Simulation summary

Calculations on N3NbTi2 (I4/mmm, no. 139) with WC (remark: doubtful: it includes the strain energy of another functional's geometry) yield an E_f of -1.7 eV per atom.

With rev-vdW-DF2, we obtain for ordered CoBr0.5Cl2.5 (Amm2, no. 38) an average distance between Br and its 2 nearest neighbours of 2.380 Å.

In the lab, Si (Fd-3m) shows a volume of 20.02 Å³/atom (298 K, diffraction). Calculations on beta-tin Si with PET-OMat-S (machine-learned potential) yield a mean atomic volume of 15 Å^3/atom.

Calculations on the BrIn2P(100) surface (Pmn21, no. 31) (8.3 Å thick) with r²SCAN yield a computed minimum vertical band gap of 1.189 eV.

Calculations on CdZnS2 (P3m1) with HSE06+D3(BJ) yield a computed band gap of 2.6 eV.

With PET-OMat-S (machine-learned potential), we obtain for neutral V_Sn in O6Si2Sn (C2, no. 5) (36-atom supercell, referenced to the pure elements) an E_f of 11.6 eV.

Calculations on AlGaIn2O6 (R-3, no. 148) with GGA-PBEsol (remark: without LO-TO splitting) yield an ω_max(Γ) of 670 1/cm.

With PET-OMAD-S (machine-learned potential), we obtain for the (010) surface of TaNbN2 (Pmc21) (5.7 Å film) a surface energy per unit area of 1.5 J/m2.

Calculations on the wurtzite BP(11-20) surface (P63mc, no. 186) (8.0 Å thick) with LAK yield an electron affinity χ of 4.5 eV.

With LDA, we obtain for a 2D form of Br2Ni (R-3m, no. 166) (1L nanosheet) a largest single-site spin moment (m_max) of 1.347 μB.

With GGA-PBE, we obtain for ordered Hf0.75Ti0.25Si2 (C222, no. 21) a calculated density of 7.099 g/cc, a mean nearest-neighbor separation of 2.608 Å, a unit-cell edge length a of 8.553 Å, a unit-cell edge length b of 8.841 Å, a length of lattice vector c of 4.999 Å and an average distance between Ti and its 10 nearest neighbours of 2.754 Å.

Calculations on CoPtSi2 (Pmc21, no. 26) with MACE-MPA-0 (machine-learned potential) yield a mean atomic volume of 13 Å^3/atom.

With LDA, we obtain for the CN2Nb3(010) surface (Immm, no. 71) (8.8 Å thick) a DOS within ~0.2 eV of EF of 0.476 states/eV per atom.

Calculations on a 2D form of SSnTe (P3m1, no. 156) (5 monolayers) with rev-vdW-DF2 yield a DOS within ~0.2 eV of EF of 0.383 states/eV per atom.

With vdW-DF, we obtain for neutral Sb_Sn in a sheet of Sb2SnTe4 (cell size N_atoms = 28) (remark: doubtful) a net spin magnetization integrated over the cell of 0.498 μB and a largest single-site spin moment (m_max) of 0.104 μB.

Calculations on Mn2V2O7 (C2/m) with AM05 yield a total magnetic moment per atom of 0.9 μB/atom.

Calculations on the AlB3N2P2(010) surface (Cm, no. 8) (4.6 Å thick) with r²SCAN yield a mean nearest-neighbor separation of 1.652 Å, a slab thickness between the outermost nuclei of 3.633 Å and a shortest interatomic distance d_min of 1.426 Å.

With MACE-MPA-0 (machine-learned potential), we obtain for the EuGe2(11-20) surface (P6/mmm, no. 191) (8.8 Å thick) a surface energy per unit area of 0.5 J/m2.

With GGA-PBE, we obtain for InN12Sc2Y9 (C2/m, no. 12) a calculated density of 5.770 g/cc, a mean nearest-neighbor separation of 2.380 Å, a unit-cell edge length a of 5.924 Å, a unit-cell edge length b of 10.26 Å, a length of lattice vector c of 11.28 Å and an angle β between the conventional lattice vectors a and c of 100.1 °.

Calculations on a sheet of 6H-CdI2 (P-3m1) (4 layers) with HSE06+D3(BJ) yield an electron affinity χ of 3.7 eV.

With GGA-PBE, we obtain for MnP-type IrSi (Pnma) a DOS within ~0.2 eV of EF of 0.371 states/eV per atom.

Measurements on CaMnSn (P4/nmm) find a volume of 25.13 Å³/atom (diffraction). With GGA-PBEsol, we obtain for CaMnSn (P4/nmm, no. 129) (remark: not the ground state) a mean atomic volume of 24 Å^3/atom.

With r²SCAN, we obtain for the C40 Si2W(0001) surface (6.6 Å thick) a surface energy per unit area of 2.1 J/m2.

Calculations on the Ge3SiSn2(010) surface (Cm, no. 8) (8.5 Å slab, dangling bonds saturated with H) with GGA-PBE yield an ionisation energy of 4.6 eV.

In the lab, NiSi (Pnma) shows a work function of 4.7 eV. Calculations on the (001) surface of MnP-type NiSi (Pnma) (8.3 Å film) with GGA-PBEsol yield a WF of 4.5 eV.

In experiments on O2Si (amorphous), the electron affinity is 0.9 eV (300 K, approximate). Calculations on the rutile-type O2Si(110) surface (14.8 Å thick) with GGA-PBE yield an electron affinity χ of 4.0 eV.

With r²SCAN, we obtain for ordered Zr0.5Ti0.5Si (Pmn21, no. 31) a DOS within ~0.4 eV of EF of 0.344 states/eV per atom.

Calculations on HO2Y (Pmn21, no. 31) with AM05 (remark: doubtful: it includes the strain energy of another functional's geometry) yield an E_f of -2.6 eV per atom.

Calculations on a 2D form of BiSSbSeTe with r²SCAN (remark: doubtful: the cell and its end members may not have kept one structure) yield an enthalpy of mixing from the two-dimensional end members BiSbSe2Te and BiSbS2Te of the same structure type of -3.545 meV per atom.

Calculations on Si substituting for Sb in Ni3Sn2Sb2 (C2/m) (under -1% of biaxial strain in the (001) plane (on the ordered crystal's own axes), 10% Si) with GGA-PBE yield a DOS within ~0.4 eV of EF of 0.438 states/eV per atom.

Calculations on ordered Zr0.5Ti0.5O2 (C2, no. 5) with MACE-MPA-0 (machine-learned potential) yield a mean atomic volume of 14 Å^3/atom.

Calculations on the (110) surface of FeAl (Pm-3m) (6.1 Å film) with GGA-PBEsol yield a total magnetic moment per atom of 0.8 μB/atom.